Simulation summary

formula	symmetry	case	experiment	functional	remark	result
ordered ZnTe0.8Se0.2	Imm2	-	-	HSE06 hybrid DFT	-	computed E_gap 2.1 eV
Sc3PbS	Cmcm	-	-	r2SCAN meta-GGA	-	shear modulus μ 40 GPa; Young's modulus 102 GPa
Ba2LaRuO6	C2/m	-	ordered moment = 1.96 μB (for Ru, give or take 0.1, by neutron diffraction)	r2SCAN meta-GGA	-	maximum local magnetic moment 1.61 μ_B; spontaneous magnetization 0.00 T; energy change from FM to the most stable non-FM ordering -33 meV per magnetic atom
LuPt5	Cmmm	-	-	r2SCAN meta-GGA	-	average volume per atom 16 Å^3/atom
Pd13Ge2(-211) surface	P-1	-	-	r2SCAN meta-GGA	-	γ_surf 1.5 J/m²
In3SnI5(010) surface	P212121	-	-	r²SCAN+rVV10	-	γ_surf 0.2 J/m²
Be2InSbN4	Pmn21	-	-	r2SCAN meta-GGA	-	bulk modulus B 165 GPa
CaZnAl3	I4mm	-	-	GGA-PBEsol	-	electrical resistivity of a square nanowire 8 nm wide at 300 K 25.1 micro-ohm cm
germanium diselenide	Fdd2	wavelength: 470, thickness: 400, diameter: 20, bias: 0.8, gap: G0W0, bands: semilocal	-	AMSET (on r²SCAN's bands)	-	electron mobility in the photodiode 9.8 cm²/(V s); μ_p in the photodiode 1.2 cm²/(V s)
K2Ti2O5	C2/m	-	-	HSE06 hybrid DFT	without LO-TO splitting	highest-frequency Γ mode without LO–TO splitting 931 cm^-1
PrZnSbO	P4/nmm	-	-	r²SCAN+rVV10	-	density ρ 6.86 g/cm³; ΔE vs. competing phases -60 meV per atom
D03 Ta3W	Fm-3m	-	-	r2SCAN meta-GGA	-	ratio of the two largest principal plasma energies (smaller/larger) 1; solar-weighted absorptance of a planar surface 34 %; visible light transmittance of a film 10 nm thick 30 %; plasmonic figure of merit −ε′/ε″ at 633 nm 0.02; reflectance at 633 nm 47 %; polarised reflectance contrast ΔR at 633 nm 0 points
Ba3Al2N4	Pnna	-	-	HSE06 hybrid DFT	-	computed E_gap 2.6 eV
Dy9Al5S21	R3	-	-	r2SCAN meta-GGA	-	ΔE_f -2.0 eV per atom
Ga2SiS	P-4m2	-	-	r²SCAN+rVV10	-	density ρ 3.87 g/cm³; ΔE vs. competing phases 83 meV per atom; atomisation energy per atom 3.79 eV per atom
HfZr4C4	I4/m	-	-	r2SCAN meta-GGA	-	width of the spectral range with hyperbolic behavior 0.00 eV; chroma √(a*² + b*²) 4; lightness index L* 73; a* value -2; CIELAB b* 4; smallest eigenvalue of the plasma frequency tensor 3.38 eV
Hg2Nb2O7	Fd-3m	-	-	r²SCAN, on the structure from r²SCANh	-	ε_∞ (r2SCAN) 6.85
Sr12Al14O33	I-4	-	-	r²SCAN0	-	clamped-ion dielectric permittivity ε(∞) 2.53; min ω_opt(Γ) -39 cm^-1; highest zone-centre phonon wavenumber with the longitudinal-optical (LO) correction 940 cm^-1
Mg2NiIn8	P4/mmm	-	-	r2SCAN meta-GGA	-	bulk modulus B 52 GPa
rhodium	-	-	-	Meep, on r²SCAN+rVV10	-	wire-grid polarizer extinction ratio at 365 nm 34.2 dB; transmittance of the wire-grid polariser at a wavelength of 365 nm 80 %
rock salt yttrium phosphide	Fm-3m	-	-	r²SCAN+rVV10	-	spin polarization P of the electric current (P < 0 for minority spin) 0.00 %; rms Fermi velocity 6.06 10⁵ m/s; smallest principal plasma frequency 1.81 eV; resistivity × mean free path (ρλ) 93.4 10⁻¹⁶ Ω m²; ρλ figure of merit along the optimum axis 93.4 10⁻¹⁶ Ω m²; resistivity–mean free path product along the least favorable axis 93.4 10⁻¹⁶ Ω m²
Au3TiTe4	P2/m	-	-	r²SCAN+rVV10	-	ΔE_f -0.2 eV per atom
HoPt4(151) surface	Cmmm	-	-	r2SCAN meta-GGA	-	γ_surf 1.6 J/m²
wurtz-stannite Li2CdSnS4	-	-	-	r2SCAN meta-GGA	-	density ρ 3.39 g/cm³; ΔE vs. competing phases -11 meV per atom; atomisation energy per atom 3.43 eV per atom